compound; space group; case; theory; remark; result; expt.
MgO3Zn2; P3m1; -1% biaxial strain in the (0001) plane; HSE06@PBE; -; calculated bandgap energy 3.1 eV; MgO3Zn2 (alloy, P63mc): band gap = 3.99 eV (film, optical transmission)
Tl2In2IClBr2; P4mm; -; LDA; -; volume 29 Å3/atom; -
As2Ga3In3N4; Cm; -; PET-OMat-S (machine-learned potential); -; frequency of the lowest Γ-point optical mode (negative values denote imaginary frequencies) 55.09 cm⁻¹; -
BP; P-6m2; -; PBE; doubtful: it includes the strain energy of another functional's geometry; E_f 0.9 eV atom⁻¹; BP (cubic, F-43m): formation enthalpy = -115.5 kJ/mol (298 K)
CoMo2S4; C2/m; +1% biaxial strain in the (001) plane; PBEsol; -; "maximum distance from S to its first-shell neighbors 2.555 Å; out-of-plane strain normal to (001) -0.754 %"; -
Co5FeMnPt; Pmmm; -; PBEsol; -; E_f 0.0 eV atom⁻¹; -
Li2LuInO4; I-4m2; -; PBEsol; doubtful; volume 11 Å3/atom; -
PPbSbZn2; P4mm; at 1 GPa; revTPSS; -; density of states within about 0.2 eV of the Fermi energy 0.384 states/eV per atom; -
Ba2CeS6W; P4/mmm; -; r2SCAN+rVV10; doubtful; density of states within about 0.2 eV of the Fermi energy 0.464 states/eV per atom; -
NaNbSe2; P63/mmc; -; PET-OMAD-S (machine-learned potential); -; "polycrystalline shear modulus in the Voigt-Reuss-Hill approximation 37.37 GPa; Young's modulus E in the Hill approximation 94.14 GPa; elastic constant C11 131.3 GPa; elastic constant C12 46.29 GPa; elastic constant C13 34.19 GPa; elastic constant C33 102.5 GPa"; -
Hf2O8SiZr; R3m; -; PBE; -; conduction-band effective mass 1.32 m₀; -
tetragonal Ru2Si3; -; -1.5% uniaxial strain along [001]; HSE06@PBE; -; calculated direct gap Eg,dir 0.777 eV; unstrained Ru2Si3 (high-temperature, P-4c2): band gap = 0.44 eV (thermal gap)
InMg10Tl; C2; -; PET-MAD-S 1.6 (machine-learned potential); -; E_f 0.0 eV atom⁻¹; -
Sn3S2Se4; -; sheet; r2SCAN+rVV10; doubtful; ionization potential (IP) 6.3 eV; -
InSbSeTe2; -; sheet; PBE; -; "mean nearest-neighbor separation 2.949 Å; thickness between the outermost atoms 6.833 Å; cell length a 4.223 Å; average distance from the In site to its 6 nearest neighbors 2.949 Å"; -
CaO2Zn; P-4m2; -1.5% biaxial strain in the (001) plane; MACE-MPA-0+D3(BJ) (machine-learned potential); without LO-TO splitting; highest phonon wavenumber at q = 0 (without LO–TO splitting) 475 cm⁻¹; -